compound  space group  case  functional  result  experimental value
BiSb3Se6  R3m, no. 160  biaxially strained by -3% in the (0001) plane  PET-OMat-S+D3(BJ) (machine-learned potential)  E_strain 10.69 meV/atom; average in-plane stress (tensile positive) -2.096 GPa  -
VWO5  I4mm, no. 107  constrained to the HfWO5 lattice  GGA-PBEsol  magnetic moment per atom 0.13 μB/atom  -
MgZn3P2S  P4/mmm, no. 123  -  DFT-LDA  V/N 18.0 Å³ per atom  -
CaCo3Ti4O12  Im-3  -  PBE+U  lattice parameter along the a axis 7.498 Å  a = 7.44 Å (synchrotron X-ray powder diffraction)